Computed values

1. Ni₂IrCoV₂Si₆ (space group #7), superlattice with 2/2 periodicity: hybrid DFT (HSE06) calculated band gap 0.6 eV
2. In₆ZrHf (space group #107), superlattice with 1/1 periodicity: AM05 calculated band gap 0.0 eV
3. HgZnAs₂P₂ (space group #5), superlattice with 1/1 periodicity: hybrid DFT (HSE06) calculated band gap 0.5 eV
4. NiSnSb2 (space group P3m1): hybrid DFT (HSE06) calculated band gap 0.0 eV
5. Rh₂LaSi₂O (space group #139): TM calculated band gap 0.0 eV
6. W₂TiTa (space group #123), superlattice with 1/1 periodicity: hybrid DFT (HSE06) calculated band gap 0.0 eV
7. MnFeNi4Ga2 (space group P4/mmm): hybrid DFT (HSE06) calculated band gap 0.0 eV
8. Y10BC (space group P21/m), 2 + 2 superlattice: vdW-DF-C09 calculated band gap 0.0 eV
9. Pt₂RhRuFe₂ (space group #99), superlattice with 1/1 periodicity: DFT (LDA) (remark: not the ground state) calculated band gap 0.0 eV
10. Cu₆CrHf (space group #123), superlattice with 1/1 periodicity: vdW-DF-cx calculated band gap 0.0 eV
11. Mo2AsP (space group Pmm2), 2 + 2 superlattice: DFT-PBEsol calculated band gap 0.0 eV
12. delafossite GaAgO₂ (space group #166): hybrid DFT (HSE06) calculated band gap 2.0 eV; vs measured: band gap 2.5 eV (3-layer polytype, powder, diffuse reflectance)
13. Ba₂HFI₂ (space group #11), superlattice with 2/2 periodicity: GLLB-SC calculated band gap 6.1 eV
14. W₃NbTa₂ (space group #166): hybrid DFT (HSE06) calculated band gap 0.0 eV
15. CsHTe (space group #11): r²SCAN+D3(BJ)-ATM calculated band gap 2.8 eV
16. GaInSe₂, 2D form: HSE06+D3(BJ) calculated band gap 2.4 eV